DFT results

At the PBEsol+SOC level, CuSiS3 in C2/m shows a total magnetic moment per atom of 0.08 μ_B/atom.
According to OFR2, Hf2CrN3 in Immm ((001)-plane biaxial strain: +1.5%, cell clamped out of plane) has a total magnetic moment per atom of 0.41 μ_B/atom.
At the r2SCAN meta-GGA level, ScTiInAl in I4/mmm shows a total magnetic moment per atom of 0.45 μ_B/atom.
According to r2SCAN meta-GGA, RbVF3 in Pm-3m has a total magnetic moment per atom of 0.00 μ_B/atom.
At the MN15-L level, trimanganese silicide (Mn3Si) in Fm-3m (-3.6% [001] uniaxial strain, lateral dimensions fixed) shows a total magnetic moment per atom of 1.81 μ_B/atom.
According to optB88-vdW, Co4Ni3Pt3Cu2 in I4/mmm has a total magnetic moment per atom of 0.80 μ_B/atom.
According to r2SCAN meta-GGA, Cs2MoF5 in P4/mmm (-0.75% isotropic strain within the (001) plane) (remark: not the ground state) has a total magnetic moment per atom of 0.38 μ_B/atom.
According to r2SCAN meta-GGA, β-ErH2 in Fm-3m (+2% biaxial strain in the (110) plane, other dimensions held) has a total magnetic moment per atom of 0.92 μ_B/atom.
At the DFT (PBEsol) level, TiCoRuCu in F-43m shows a total magnetic moment per atom of 0.27 μ_B/atom.
According to r²SCAN+rVV10, ZrMn2O6 in P-31m (with the lattice vectors of TiMn2O6) has a total magnetic moment per atom of 0.67 μ_B/atom.
According to r2SCAN meta-GGA, RuCuBi2O6 in R3 (at 6 GPa) (remark: not the ground state) has a total magnetic moment per atom of 0.30 μ_B/atom.
At the DFT (PBEsol) level, MnFe2Co3 in P4/mmm (+2.4% biaxial strain in the (110) plane) shows a total magnetic moment per atom of 2.28 μ_B/atom.
At the r2SCAN meta-GGA level, Fe2Co in P-3m1 shows a total magnetic moment per atom of 2.41 μ_B/atom.
At the DFT-LDA level, Heusler MnCo2Sn ((001)-plane biaxial strain: +3%, cell clamped out of plane) shows a total magnetic moment per atom of 1.25 μ_B/atom. Experiment gives unstrained MnCo2Sn (Fm-3m) a saturation moment per atom of 1.27 μB (saturation magnetisation).
At the mTASK level, copper trifluoride (CuF3) in C2/m (-1.6% isotropic strain within the (001) plane) shows a total magnetic moment per atom of 0.50 μ_B/atom.
According to rVV10, V3MoSe2Te6 in P3m1 has a total magnetic moment per atom of 0.25 μ_B/atom.
According to mBEEF, LiSrCuF6 in P312 has a total magnetic moment per atom of 0.22 μ_B/atom.
At the DFT-LDA level, MnAg2AuS4 in I-42m shows a total magnetic moment per atom of 0.21 μ_B/atom.
According to DFT-LDA, NaMnSb in P4/nmm ([100] axis strained uniaxially by -1%) has a total magnetic moment per atom of 0.00 μ_B/atom.
According to MS2, ScMnNiPt in F-43m has a total magnetic moment per atom of 1.28 μ_B/atom.
At the r²SCAN+SOC level, NaRhF6 in R-3 shows a total magnetic moment per atom of 0.25 μ_B/atom.
According to BEEF-vdW, CaFe2Si2 in Fmmm has a total magnetic moment per atom of 0.35 μ_B/atom.
At the DFT (PBEsol) level, TaVIr2O8 in Immm (-1% isotropic strain within the (001) plane) shows a total magnetic moment per atom of 0.07 μ_B/atom.
According to BLYP, Ta3OsRu2Fe3Zn3 in Imm2 has a total magnetic moment per atom of 0.18 μ_B/atom.